{"formula": "SnPO4", "sg": "P21/c", "xc": "HSE06", "calculated direct gap Eg^dir [eV]": 4.89, "bandgap calculated with spin–orbit coupling (SOC) [eV]": 4.77}
{"formula": "Ru2HfSi", "sg": "Fm-3m", "xc": "r²SCANh", "calculated direct gap Eg^dir [eV]": 0.89, "bandgap calculated with spin–orbit coupling (SOC) [eV]": 0.78, "volumetric mass density [g/cm³]": 11.78, "energy above the convex hull of competing phases [meV atom⁻¹]": -96}
{"formula": "BaCaTe2", "sg": "P63/mmc", "xc": "HSE06", "calculated direct gap Eg^dir [eV]": 2.86, "bandgap calculated with spin–orbit coupling (SOC) [eV]": 1.88}
{"formula": "HgBeTe2", "sg": "I-42d", "xc": "HSE06", "calculated direct gap Eg^dir [eV]": 1.89, "bandgap calculated with spin–orbit coupling (SOC) [eV]": 1.59}
{"formula": "YAuO3", "sg": "Pbcm", "xc": "HSE06", "calculated direct gap Eg^dir [eV]": 3.78}
{"formula": "KMgAs", "sg": "P4/nmm", "xc": "HSE06", "calculated direct gap Eg^dir [eV]": 2.06, "bandgap calculated with spin–orbit coupling (SOC) [eV]": 1.92}
{"formula": "cubic perovskite strontium manganite", "xc": "r²SCAN+U", "calculated direct gap Eg^dir [eV]": 0.83, "measured": "SrMnO3 (4H hexagonal perovskite, P63/mmc): band gap 2.5 eV (film, UV-Vis transmission)"}
{"formula": "MnGa2AlO6", "sg": "P-1", "xc": "HSE06", "calculated direct gap Eg^dir [eV]": 3.31, "volumetric mass density [g/cm³]": 5.08, "energy above the convex hull of competing phases [meV atom⁻¹]": 15}
{"formula": "antifluorite potassium selenide", "sg": "Fm-3m", "xc": "HSE06", "calculated direct gap Eg^dir [eV]": 3.13}
{"formula": "ZnAl2P4H4", "sg": "I-4", "xc": "HSEsol", "calculated direct gap Eg^dir [eV]": 3.42, "volumetric mass density [g/cm³]": 2.29, "energy above the convex hull of competing phases [meV atom⁻¹]": 34}
{"formula": "Tl2Se2O7", "sg": "C2/c", "xc": "r²SCAN+rVV10", "calculated direct gap Eg^dir [eV]": 3.51}
{"formula": "YInNHS2", "sg": "R-3m", "xc": "HSEsol", "calculated direct gap Eg^dir [eV]": 3.57, "bandgap calculated with spin–orbit coupling (SOC) [eV]": 3.05, "volumetric mass density [g/cm³]": 4.35, "energy above the convex hull of competing phases [meV atom⁻¹]": 71}